DFT results

According to DFT (PBE), NiAs-type MnSe (P63/mmc) (+2% biaxial strain in the (0001) plane) has a calculated smallest valence-to-conduction band gap at the same k-point of 0.515 eV. In experiments on MnSe (F-43m), the band gap is 3.4 eV (film).
According to PET-OMAD-S (machine-learned potential), Cd2SSe (Cm) (Cm order with 56% unlike pairs) has an average volume per atom of 26 Å3/atom.
According to r2SCAN+D3(BJ), LuYAl2O6 (No. 44) has a one-third of the trace of the high-frequency dielectric tensor of 3.915 and a zero-frequency electronic refractive index (directional average) of 1.979.
According to DFT (PBE), MgCdSn2O6 (No. 146) (+2% biaxial strain parallel to (0001)) has a calculated E_gap of 1.4 eV.
According to EAM (force field), Co3Pd4Ni3 (No. 8) has an average volume per atom of 13 Å3/atom.
At the DFT-LDA level, bcc elemental iron shows an elastic stiffness constant C12 of 201.6 GPa, an elastic stiffness constant C44 of 150.3 GPa, a largest local magnetic moment (spin contribution) of 1.976 μ_B, a Poisson's ratio (Hill) of 0.301, a speed of sound (longitudinal, polycrystalline) of 6.796 km s⁻¹ and a vt (polycrystal) of 3.623 km s⁻¹. Experimentally, Fe (Im-3m) has a C12 of 134.7 GPa (α, single crystal), a C44 of 116 GPa (bcc, 250 K), an ordered moment of 2.2 μB (for Fe, polarized neutron diffraction), a Poisson's ratio of 0.291 (isotropic-solid value), a longitudinal speed of sound of 5957 m/s (293 K) and a transverse speed of sound of 3200 m/s.
According to CHGNet 0.3.0 (machine-learned potential), W3O8 (No. 65) (+0.75% biaxial strain parallel to (001)) has an average volume per atom of 12 Å3/atom.
At the PET-OMat-S (machine-learned potential) level, L10 FePt (P4/mmm) (at 10 GPa) shows an average volume per atom of 13 Å3/atom. Experiment gives FePt (P4/mmm) at ambient pressure a volume of 13.70 Å³/atom (diffraction).
According to PET-OMat-S (machine-learned potential), HfVW (No. 74) has a lowest zone-center optical phonon frequency (negative if imaginary) of 111.6 cm^-1.
According to DFT-LDA, Al2Ru (No. 225) (lattice parameters set to Al2Cu values) has a lowest zone-center optical phonon frequency (negative if imaginary) of 302.1 cm^-1.
According to DFT (PBEsol), MnFe2Pd4Pt5 (No. 25) has a calculated density of 15.21 g cm⁻³, an average nearest-neighbor distance ⟨dNN⟩ of 2.704 Å, a length of lattice vector a of 3.850 Å, a lattice parameter b of 3.851 Å, a c-axis length of 11.54 Å and a ⟨d⟩ from the Pt site to its 12 NNs of 2.721 Å.
At the DFT (r2SCAN) level, Ta6WB7 (C2/m) (on the lattice of Ta6WC7) shows a calculated E_gap of 0.0 eV.
According to WC, CaMgGe (F-43m) has a calculated E_gap of 0.7 eV.
According to vdW-DF, Li3Mg2Bi2 (No. 12) has an average volume per atom of 25 Å3/atom.
According to PET-MAD-S 1.6 (machine-learned potential), WMoN2 (No. 15) (remark: doubtful: the cells may differ in a second way, such as a distortion that only some of them made, so their differences needn't come from the stated change) has a maximum zone-centre phonon frequency ω_max of the modelled cell of 630.4 cm^-1 and a total energy with respect to the Cm-ordered phase of 44.25 meV/atom.
According to DFT (PBE), CsCl-type ruthenium monoaluminide (under uniaxial strain of -1% in the [111] direction) has a lowest zone-center optical phonon frequency (negative if imaginary) of 306.9 cm^-1.
According to PET-OMat-S (machine-learned potential), TiPt2PdSi4 (Pm) has an enthalpy of formation of -0.6 eV/atom.
According to revTPSS, α-Ti (P63/mmc) has an average volume per atom of 17 Å3/atom. As measured, it has a volume of 17.66 Å³/atom (diffraction).
At the DFT (PBE) level, rhombohedral silver bismuth diselenide (No. 166) (uniaxially strained by +3% along [0001], zero transverse strain) shows an average nearest-neighbor distance ⟨dNN⟩ of 2.946 Å, a shortest Ag–neighbor distance in the first coordination shell of 2.927 Å and a maximum distance from Ag to its first-shell neighbors of 2.927 Å.
According to DFT (PBEsol), LaPt5 (No. 191) (+3% biaxial strain parallel to (0001)) has a length of lattice vector a of 5.544 Å, a c-axis length of 4.286 Å, a calculated density of 16.22 g cm⁻³, an average nearest-neighbor distance ⟨dNN⟩ of 2.762 Å, a shortest Pt–neighbor distance in the first coordination shell of 2.675 Å and a maximum distance from Pt to its first-shell neighbors of 2.772 Å. When unstrained LaPt5 (Cu5Ca type, P6/mmm) is measured, a = 5.386, c = 4.378 Å.
According to MACE-MPA-0 (machine-learned potential), SmCo2Ge2 (No. 139) (-0.8% biaxial strain parallel to (001)) has an average volume per atom of 16 Å3/atom.
At the DFT (PBEsol) level, CaMnSSe (No. 8) shows a mh* (harmonic average over directions) of 0.496 m₀ and a largest local magnetic moment (spin contribution) of 4.142 μ_B.
According to DFT (PBE), zinc-blende boron monophosphide (under uniaxial strain of -1.5% in the [111] direction) has a calculated E_gap of 1.1 eV. Experiment gives unstrained BP (zincblende, F-43m) a band gap of 2.1 eV (300 K).
At the DFT (PBEsol) level, a two-dimensional crystal of TaNb2O6 shows a calculated E_gap of 0.0 eV.